Calculations on CdZnCr3O8 [P63mc] with PBE+U yield a net spin moment of 0.46 μB/atom. With HSEsol, we obtain for UIrAl [P-62m] a net spin moment of 0.72 μB/atom. Measurements on it find a saturation moment per atom of 0.32 μB (magnetization).